First-principles data

Q: What does G0W0 from PBE give for Ba5(BO3)3F [Pnma] (on the r2SCAN structure)?
A: The computed lowest direct bandgap is 6.39 eV.
When it is measured, the optical gap is 5.3 eV (orthorhombic, Sr5(BO3)3F type, single crystal, 300 K, optical absorption).

Task: estimate the HSE06 result for trigonal Ba5Nb4O15 [P-3m1].
Answer: computed lowest direct bandgap 4.27 eV
When Ba5Nb4O15 (P-3m1) is measured, the smallest direct gap is 3.9 eV (powder, diffuse reflectance).

Task: estimate the HSE06 result for NaCl-type BaS.
Answer: computed lowest direct bandgap 3.27 eV
Experiment gives BaS (Fm-3m) a smallest direct gap of 3.94 eV (NaCl type, single crystal, 2 K, direct gap at X point).

Task: estimate the optB86b-vdW result for orthorhombic Ag2GeS3 [Cmc2_1].
Answer: computed lowest direct bandgap 0.58 eV
Measurements on Ag2GeS3 (Cmc21) find a smallest direct gap of 2.13 eV (powder, UV-vis diffuse reflectance).

Task: estimate the B3LYP result for spinel CdCr2S4 [Fd-3m].
Answer: computed lowest direct bandgap 2.44 eV

Q: What does r²SCAN with spin-orbit coupling give for MgS [F-43m] (on the r2SCAN structure)?
A: The computed lowest direct bandgap is 4.11 eV.

Q: What does B3LYP give for claudetite I (As2O3) (remark: it relaxed far from the starting structure)?
A: The computed lowest direct bandgap is 5.97 eV.
Experiment gives it a band gap of 4.0 eV (monoclinic).

Q: What does PBE0 give for orthorhombic SmBiW2O9 [Pnma] (remark: 4f levels left out)?
A: The computed lowest direct bandgap is 5.22 eV.

Task: estimate the r²SCAN+U result for rutile FeF2 [P4_2/mnm].
Answer: computed lowest direct bandgap 3.10 eV

Q: What does vdW-DF3-opt2 give for rhombohedral S?
A: The computed lowest direct bandgap is 1.88 eV.

Q: What does vdW-DF2 give for chalcopyrite AgAlTe2?
A: The computed lowest direct bandgap is 0.66 eV.
As measured, AgAlTe2 (I-42d) has a band gap of 2.35 eV.

Task: estimate the evGW0 result for chalcopyrite LiInTe2 [I-42d] (structure relaxed with r2SCAN+rVV10).
Answer: computed lowest direct bandgap 2.86 eV
In the lab, it shows a band gap of 1.5 eV (tetragonal, direct).

Task: estimate the r²SCAN result for Cs2W3O9(TeO3) [P63].
Answer: computed lowest direct bandgap 3.16 eV

Task: estimate the HSEsol result for monoclinic InCl3 [C2/m].
Answer: computed lowest direct bandgap 5.24 eV

Q: What does BLYP give for wolframite-type MgMoO4 [P2/c]?
A: The computed lowest direct bandgap is 2.47 eV.
Experimentally, MgMoO4 (C2/m) has an optical gap of 4.97 eV (the energy at which the edge's Urbach tails converge, from 100 to 500 K, by optical absorption, on a single crystal).

Task: estimate the G0W0 from r²SCAN result for monoclinic Na2In2SiS6 [Cc] (at the r2SCAN geometry).
Answer: computed lowest direct bandgap 4.20 eV
When it is measured, the band gap is 3.27 eV (monoclinic).